Computed values

dreyerite (BiVO4) ((001) biaxial strain, ε∥ = +2.4%, ε⊥ = 0) was studied in PET-OMat-S (machine-learned potential), where its energy relative to the unstrained cell equals 10.80 meV/atom and its mean in-plane stress, positive in tension equals 4.441 GPa. Within r2SCAN, monoclinic ordered MoBr3.5Cl0.5 (space group #8) is found to have a calculated band gap of 0.00 eV. Within MACE-MPA-0 (machine-learned potential), orthorhombic Ti-Co compound Ti3Co5 (space group #65) (+1% strain along [001], no Poisson relaxation) is found to have an energy relative to the unstrained cell of 0.997 meV/atom and a uniaxial stress, positive in tension of 2.563 GPa. Within rev-vdW-DF2, trigonal Ga3B5N5P3 (space group #156) is found to have a formation energy of 0.01 eV/atom. Within r²SCAN+rVV10, rhombohedral Ti4SiC5 (space group #160) is found to have a calculated band gap of 0.00 eV. Within PET-OMat-S (machine-learned potential), orthorhombic Cu2CdSiTe4 (space group #40) (+2.25% [100]/[010] shear strain) is found to have an energy relative to the unstrained cell of 0.640 meV/atom and a shear stress of 0.312 GPa. orthorhombic Sr-Cd-Bi compound Sr9Cd4Bi9 (space group #55) was studied in optB88-vdW, where its density of states within about 0.4 eV of the Fermi level equals 0.297 states/eV per atom. rhombohedral calcium aluminum phosphide (CaAl2P2) (space group #166) (constrained to the CaAl2As2 lattice) was studied in HSE06, where its calculated band gap equals 0.85 eV. cubic SrNbO3 (-1% biaxial strain parallel to (001)) was studied in PBEsol, where its density of states within about 0.2 eV of the Fermi level equals 0.233 states/eV per atom, its energy relative to the unstrained cell equals 3.381 meV/atom and its mean in-plane stress, positive in tension equals -4.233 GPa. Within HSE06, cubic Hf (space group #229) is found to have a calculated band gap of 0.00 eV. When Hf (P63/mmc) is measured, the band gap is 0 eV (a metal, no gap). Within r2SCAN, orthorhombic Y-Ir-Co compound Y2Ir2Co (space group #71) (under 15 GPa) is found to have a density of states within about 0.2 eV of the Fermi level of 0.672 states/eV per atom, a spin polarisation near the Fermi level of -23.71 % and a largest spin moment on one atom of 1.828 μB. Within HSE06+D3, rhombohedral lead zinc telluride (PbZnTe2) (space group #160) (+2% biaxial strain parallel to (0001)) is found to have a calculated band gap of 0.97 eV. Within r2SCAN, hexagonal close-packed Lu (uniaxial strain ε = -0.75% along [11-20]) (remark: without LO-TO splitting) is found to have a highest zone-center phonon frequency of 127 cm-1. Within TM, Cr3Si-type Ti3Pt is found to have a volume of 15.7 Å³/atom. Experimentally, it has a volume of 15.91 Å³/atom (diffraction). BaRhSbO6 (space group P-31c) was studied in r2SCAN (remark: doubtful), where its mean electron effective mass equals 2.11 m_e. Within HSE06, rhombohedral Ba2CaB6O12 (space group #148) is found to have a volume of 12.7 Å³/atom. As measured, it has a volume of 12.48 Å³/atom (diffraction).